Calculations on SnGeO4 [Cmmm, orthorhombic] (+3% biaxial strain in the (010) plane, other dimensions held) with CHGNet 0.3.0 (machine-learned potential) yield a lowest optical phonon at the zone centre (negative if imaginary) of 123.7 cm⁻¹.
With optB88-vdW, we obtain for Sr6GaN5 [P6_3/mcm, hexagonal] a mean electron mass of 0.35 electron masses.
In experiments on unstrained PbTiO3 (P4mm), the volume is 12.62 Å³/atom (298 K, diffraction). With PBEsol, we obtain for tetragonal PbTiO3 [P4mm] (-0.5% uniaxial strain along [001]) a volume of 12.6 Å³ per atom.
With Stillinger-Weber (force field), we obtain for Zn5SSe3Te [Imm2] a lowest optical phonon at the zone centre (negative if imaginary) of 56.61 cm⁻¹.
Experiment gives Ga0.5In0.5Sb (alloy, F-43m) a band gap of 0.43 eV. Calculations on InGaSb2 [Pmn2_1, orthorhombic] with PBEsol0 yield a calculated smallest direct gap of 0.935 eV.
Calculations on Hf4Co7Ge6 [Im-3m, cubic] (at 5 GPa) with PBEsol yield a lattice constant a of 7.677 Å, a density of 11.47 g/cm³, a mean distance to the nearest neighbour of 2.461 Å, a shortest distance from Co to its first shell of neighbours of 2.379 Å, a longest distance from Co to its first shell of neighbours of 2.432 Å and a change in volume of -2.411 %.
With PBEsol, we obtain for ZrPtGe2Si2 [C2, monoclinic] a mean distance from the Pt site to its 10 nearest neighbours of 2.806 Å.
With r2SCAN+D3(BJ)-ATM, we obtain for LaAgOSe [P3m1, trigonal] an energy of formation of -1.83 eV per atom.
Calculations on LiYAgP2 [Pmmm, orthorhombic] with PET-MAD-S 1.6 (machine-learned potential) (remark: doubtful: it relaxed to a cell whose proportions differ from the given one's by over 8%; without LO-TO splitting) yield a top optical phonon of 414 cm⁻¹.
With PBE+D3(BJ), we obtain for GaSbI [P-3m1, trigonal] an energy of formation of -0.15 eV per atom.
With WC, we obtain for GaNbC2 [P63mc] (+3% biaxial strain in the (11-20) plane) (remark: doubtful: the gap is so narrow that the bands may be inverted) a mean electron mass of 0.32 electron masses.
With PBEsol, we obtain for AuBiMo2O6 [Pmm2] a density of states within about 0.2 eV of the Fermi level of 0.409 states/eV per atom.
Calculations on YNbN2S [P-6m2] (+0.5% uniaxial strain along [0001]) with MACE-MPA-0 (machine-learned potential) yield a lowest optical phonon at the zone centre (negative if imaginary) of 58.19 cm⁻¹.
With PET-OMat-S+D3(BJ) (machine-learned potential), we obtain for 4H-zinc(II) sulfide [P6_3mc, hexagonal] a lowest optical phonon at the zone centre (negative if imaginary) of 56.41 cm⁻¹.
With PBEsol, we obtain for α-tungsten hemicarbide [P-3m1, trigonal] (-0.8% biaxial strain in the (0001) plane) a density of states within about 0.2 eV of the Fermi level of 0.478 states/eV per atom, a mean Fermi velocity of 6.949 10⁵ m/s, an energy relative to the unstrained cell of 2.149 meV/atom and a mean in-plane stress, positive in tension of -3.573 GPa.
Calculations on a sheet of YCl3 with PBE yield an ionization potential of 8.39 eV.